Formula, Space group, Theory, Volume per atom [A^3/atom], lab value
IrTiSi, Pnma, HSE12, 14.2, -
CoCsF3, P6_3/mmc, HSE06 hybrid DFT, 18.8, CoCsF3 (R-3m): volume 16.69 Å³/atom (diffraction)